{"compound": "double perovskite Ba2InSbO6", "method": "HSE06 hybrid DFT", "calculated band gap [eV]": 2.71}
{"compound": "Cd4BeTe5", "space_group": "I-4", "method": "DD-RSH-CAM with spin-orbit coupling", "calculated band gap [eV]": 2.04}
{"compound": "Ba4Mg2B3C9O15N9", "space_group": "R3", "method": "HSE06 hybrid DFT", "calculated band gap [eV]": 5.83}
{"compound": "Ba4SrTiNb2O12", "space_group": "R-3m", "method": "r2SCAN meta-GGA", "calculated band gap [eV]": 2.88}
{"compound": "LaSmTa2O8", "space_group": "P21", "method": "HSE06 hybrid DFT", "remark": "4f levels left out", "calculated band gap [eV]": 5.17}
{"compound": "zinc-blende CdS", "space_group": "F-43m", "method": "r2SCAN+rVV10", "calculated band gap [eV]": 1.51, "expt.": "band gap 2.4 eV (zincblende, 300 K, direct)"}
{"compound": "gadolinium sesquioxide", "space_group": "C2/m", "method": "HSE06 hybrid DFT", "calculated band gap [eV]": 5.31, "expt.": "Gd2O3 (Ia-3): band gap 5.3 eV (approximate)"}
{"compound": "Sc3In3Te4I4", "space_group": "R3m", "method": "HSE06 hybrid DFT", "calculated band gap [eV]": 0.84}
{"compound": "potassium metazirconate", "space_group": "Pnma", "method": "HSE06+D3", "calculated band gap [eV]": 5.51}
{"compound": "CaTh3C6", "space_group": "R3c", "method": "r2SCAN meta-GGA", "calculated band gap [eV]": 0.00}
{"compound": "PaNi3", "space_group": "P63/mmc", "method": "r2SCAN meta-GGA", "calculated band gap [eV]": 0.00}
{"compound": "Na3LaB2S6", "space_group": "P21/c", "method": "HSE06 hybrid DFT", "calculated band gap [eV]": 3.72}
{"compound": "TiSi39C40", "space_group": "Cm", "method": "HSE06 hybrid DFT", "calculated band gap [eV]": 2.91}
{"compound": "GaRh3O6", "space_group": "Pc", "method": "r2SCAN meta-GGA", "calculated band gap [eV]": 1.24}
{"compound": "PbBi3Te2", "space_group": "P-3m1", "method": "r2SCAN+rVV10", "calculated band gap [eV]": 0.00}
{"compound": "Li2AgTaTe4", "space_group": "P-42m", "method": "HSE06 hybrid DFT", "calculated band gap [eV]": 2.01}
{"compound": "Be2Nb2O7", "space_group": "C2", "method": "HSE06 hybrid DFT", "calculated band gap [eV]": 4.32}
{"compound": "CaHf6TiCo6PtSb7As", "space_group": "R3m", "method": "r2SCAN meta-GGA", "calculated band gap [eV]": 0.31}
{"compound": "Cr2Ti2O7", "space_group": "P-1", "method": "r2SCAN+U", "calculated band gap [eV]": 1.97}
{"compound": "LiSn2N3", "space_group": "Cmc21", "method": "HSE06 hybrid DFT", "calculated band gap [eV]": 1.98}
{"compound": "In4S3", "space_group": "Cmc21", "method": "r2SCANh", "calculated band gap [eV]": 1.16}
{"compound": "Bi7Te", "space_group": "R-3m", "method": "r2SCAN+rVV10", "calculated band gap [eV]": 0.00}
{"compound": "LiAu", "space_group": "F-43m", "method": "HSE06 hybrid DFT", "calculated band gap [eV]": 1.67}
{"compound": "Mg3Si2Te6", "space_group": "R-3", "method": "G0W0 with spin-orbit coupling", "calculated band gap [eV]": 2.37}
{"compound": "Y2MgZrS6", "space_group": "P21/c", "method": "r2SCAN+rVV10", "calculated band gap [eV]": 1.89}
{"compound": "Re3TcRu2B9", "space_group": "P3m1", "method": "HSE06 hybrid DFT", "calculated band gap [eV]": 0.00}
{"compound": "cubic BAs", "space_group": "F-43m", "method": "an optimally tuned hybrid with spin-orbit coupling", "calculated band gap [eV]": 1.85, "expt.": "band gap 1.82 eV (cubic (zinc blende), single crystal, 300 K, UV-visible absorption)"}
{"compound": "aluminium antimonate", "space_group": "P2/c", "method": "evGW0", "calculated band gap [eV]": 5.39}
{"compound": "PdPtSe2", "space_group": "R-3m", "method": "HSE06 hybrid DFT", "calculated band gap [eV]": 0.00}
{"compound": "selenious anhydride", "space_group": "P42/mbc", "method": "HSE06 hybrid DFT", "calculated band gap [eV]": 5.07}
{"compound": "Mn2NSe", "space_group": "Cmcm", "method": "r2SCAN meta-GGA", "calculated band gap [eV]": 0.00}
{"compound": "Hf2ZrN2", "space_group": "R3m", "method": "r2SCAN meta-GGA", "calculated band gap [eV]": 0.00}